Computed values

formula; space group; system; method; mean atomic volume [Å3/atom]; measured
Cu3S2Se; R3m; -; r²SCAN; 18; -
Sr3Ca3GeS8; R-3m; -; rev-vdW-DF2; 26; -
ordered Hf0.5Ti0.5Zn; Fm-3m; -; PET-OMAD-S (machine-learned potential); 16; -
MnCaF6; R-3; -; HISS; 16; -
Zn2Mg2S3Te; P3m1; -; r²SCAN; 23; -
LiO (lithium peroxide); P-6m2; -; PBEsol; 8; LiO (P63/mmc): volume = 8.47 Å³/atom (diffraction)
SnCd2SiP4; I-4; biaxially strained by -1.2% in the (110) plane; PBEsol; 23; -
Al4NPAs2; Amm2; -; GFN1-xTB (tight binding); 19; -